Simulation summary

hexagonal InGa2As3 [P63mc] by r²SCAN → bulk modulus 65 GPa
tetragonal TiWAl6 [P4/mmm] by GGA-PBE → bulk modulus 125 GPa
LiPdGa2 [Fm-3m], at 5 GPa by r²SCAN → bulk modulus 121 GPa
rhombohedral InAlNSb [R3m] by PET-MAD-S 1.6 (machine-learned potential) → bulk modulus 69 GPa
monoclinic MnPtGeSi [P21] by PET-OMat-S (machine-learned potential) → bulk modulus 125 GPa
cubic SrZrO3 [Pm-3m], at 4.5 gigapascals by rVV10 → bulk modulus 175 GPa [measured: SrZrO3 (Pnma) at ambient pressure: bulk modulus = 157 GPa (powder, quoted from McKnight et al. and Knight and Bull)]
trigonal YBr [P-3m1] by rVV10 (remark: doubtful: the cell is unstable against strain in DFT) → bulk modulus 29 GPa
Ga2Al3N4As [Imm2] by MACE-MPA-0 (machine-learned potential) → bulk modulus 139 GPa
B2 TiZn [Pm-3m] by PET-OMat-S (machine-learned potential) → bulk modulus 111 GPa
trigonal Mg2GeO4 [P-3m1] by rigid-ion Morse (force field) → bulk modulus 108 GPa [measured: Mg2GeO4 (olivine, Pnma): bulk modulus = 120 GPa (single crystal, 298 K, adiabatic)]
monoclinic ordered Sn0.1Ge0.9 [Cm] by PET-OMAD-S (machine-learned potential) → bulk modulus 59 GPa
TiPtAl2 [Pmn21] by PET-OMat-S (machine-learned potential) → bulk modulus 133 GPa
orthorhombic Zn5S3SeTe [C222] by PET-OMAD-S (machine-learned potential) → bulk modulus 67 GPa
tetragonal Ca2TiSnO6 [P4/mmm] by rigid-ion Morse (force field) → bulk modulus 167 GPa
monoclinic In2PtBi2 [C2/c] by PET-OMat-S (machine-learned potential) → bulk modulus 54 GPa
monoclinic TiNbWN3 [Pm] by MACE-MPA-0 (machine-learned potential) → bulk modulus 347 GPa